DFT results

NaLiCuF6 (space group P312) by r2SCAN+D3(BJ)-ATM (remark: doubtful: it includes the strain energy of another functional's geometry) -> E_form -2.14 eV atom⁻¹
Ba2Pb2TaNb3O12 (space group I4mm) by BEEF-vdW (remark: doubtful: it includes the strain energy of another functional's geometry) -> E_form -2.49 eV atom⁻¹
ScAl4As3Se3 (space group Pmm2) by r2SCAN -> mean Sc–neighbor distance (4 nearest neighbors) 2.624 Å
Mg3In2O6 (space group R3m) by HSE06 -> calculated largest gap near E_F 2.852 eV, calculated gap between the highest occupied and lowest unoccupied levels 2.852 eV
Ba3SrFe2O9 (space group P-3m1), neutral V_{Fe}, simulation box of 45 atoms by MS-B86bl (remark: not the ground state) -> cell spin magnetic moment 20 μB, maximum atom-resolved spin moment 2.324 μB
Mg2BrI3 (space group Pm), 2D sheet, 3-layer slab by HSE06+D3 (remark: doubtful) -> effective mass of electrons 0.40 m_0
MnCo2Sn (space group Fm-3m) by PBEsol+DMFT -> largest persistent d-electron local moment in the paramagnet 3.562 μB, highest instantaneous on-site magnetic moment of the d electrons 3.709 μB
Zr5TiNbBi (space group Amm2) by r2SCAN -> electronic density of states near the Fermi level (within about 0.4 eV) 1.048 states/eV per atom, G_VRH 29.99 GPa, Young's modulus E in the Hill approximation 81.76 GPa, Poisson's ratio from the Hill-averaged bulk and shear moduli 0.363, polycrystalline longitudinal elastic wave velocity v_l 4.276 km s⁻¹, polycrystalline shear wave velocity 1.982 km s⁻¹
Mn3Pt (space group Pm-3m) by r2SCAN -> electronic density of states near the Fermi level (within about 0.2 eV) 1.119 states/eV per atom, average Fermi velocity 2.823 10⁵ m/s, spin polarization near the Fermi level 37.10 %, maximum atom-resolved spin moment 3.072 μB [measured: ordered moment = 3 μB (for Mn, give or take 0.3, at 77 K, by neutron diffraction, on a powder)]
HfFe4Pd (space group F-43m), neutral Hf_{Pd}, simulation box of 24 atoms by r2SCAN+rVV10 -> electronic density of states near the Fermi level (within about 0.4 eV) 0.671 states/eV per atom, spin polarization near the Fermi level -46.95 %, cell spin magnetic moment 35.11 μB, maximum atom-resolved spin moment 2.559 μB
ZrTi4S10 (space group P-3m1), neutral Zr interstitial, 45-atom cell, from the pure elements by SevenNet-l3i5+D3(BJ) (machine-learned potential) (remark: doubtful: the cell, or its vacuum, may be too small for this result) -> formation energy E_f -3.53 eV
(11-20)-oriented BaLa2Co surface (space group P-3m1), thickness t = 6.1 Å by HSE06 -> calculated VBM–CBM gap 0.00 eV